First-principles data

Within DFT-r2SCAN, Al9BO18SrZr (space group No. 176) is found to have a volume per atom of 9 Å^3/atom.
hcp Ru (space group P63/mmc) was studied in DFT-r2SCAN, where its volume per atom equals 14 Å^3/atom. When it is measured, the volume is 13.55 Å³/atom (diffraction).
gittinsite (CaO7Si2Zr) was studied in DFT-r2SCAN, where its volume per atom equals 12 Å^3/atom. Experimentally, it has a volume of 12.38 Å³/atom (diffraction).
SbSc6Se4 (space group No. 12) was studied in DFT-r2SCAN, where its volume per atom equals 22 Å^3/atom.
Within DFT-r2SCAN, Au4BiMg5 (space group No. 123) is found to have a volume per atom of 19 Å^3/atom.
Within DFT-r2SCAN, Cu2MgS2Se2Si (space group No. 31) is found to have a volume per atom of 20 Å^3/atom.
F8Fe3Li2 (space group No. 12) was studied in DFT-HSE06, where its volume per atom equals 12 Å^3/atom.
Within DFT-r2SCAN, CuGa4Zn (space group No. 123) is found to have a volume per atom of 16 Å^3/atom.
half-Heusler TiCoSb (space group F-43m) was studied in DFT-r2SCAN, where its volume per atom equals 17 Å^3/atom.
Within r²SCAN+rVV10, MgCd3Se4 (space group P-43m) is found to have a volume per atom of 28 Å^3/atom.
Within r²SCAN+rVV10, LiSb4Se7 (space group No. 164) is found to have a volume per atom of 25 Å^3/atom.
Within r²SCAN+rVV10, AgBr6Rb2Rh (space group No. 164) is found to have a volume per atom of 31 Å^3/atom.